Simulation summary

CdHgSSe (R3m), uniaxial strain ∥ [0001]: +1.6% by PET-OMAD-S (machine-learned potential) => lowest zone-center optical phonon frequency (negative if imaginary) 26.28 cm⁻¹
LaTe (P6_3mc) by LDA (remark: doubtful: it relaxed to a cell whose proportions differ from the given one's by over 8%) => atomic volume 40 Å3/atom [measured: LaTe (Fm-3m): volume = 33.11 Å³/atom (diffraction)]